{"formula": "GeSi2O6", "sg": "C222, No. 21", "case": "+1.6% uniaxial deformation along [001]", "xc": "vdW-DF-cx", "calculated Eg (direct) [eV]": 4.276}
{"formula": "Zn5STe4", "sg": "R3m", "xc": "DFT-PBE", "calculated Eg (direct) [eV]": 0.491}
{"formula": "ZrTiO4", "sg": "P-4m2, No. 115", "xc": "GW (G0W0 from PBEsol)", "calculated Eg (direct) [eV]": 4.056, "lab value": "ZrTiO4 (alloy, Pbcn): band gap = 3.65 eV (diffuse reflectance at room temperature)"}
{"formula": "GaAl3As4", "sg": "Amm2, No. 38", "case": "-1.5% uniaxial deformation along [100]", "xc": "HSE06@PBE", "calculated Eg (direct) [eV]": 1.889, "lab value": "unstrained Ga0.25Al0.75As (alloy, F-43m): smallest direct gap = 2.42 eV (300 K, Schottky barrier photoresponse)"}
{"formula": "CsCu3S2", "sg": "P-3m1, No. 164", "xc": "MS2", "calculated Eg (direct) [eV]": 1.639}
{"formula": "GaAl2AsSb2", "sg": "Imm2, No. 44", "case": "pressure: 3 GPa", "xc": "HSE06@PBE", "calculated Eg (direct) [eV]": 1.392}
{"formula": "InAlAsSb", "sg": "Pmm2, No. 25", "xc": "HSE06+D3(BJ)", "calculated Eg (direct) [eV]": 0.665}
{"formula": "Sr2HfZrO6", "sg": "P4/mmm, No. 123", "case": "pressure: 6 GPa", "xc": "DFT (LDA)", "calculated Eg (direct) [eV]": 3.586}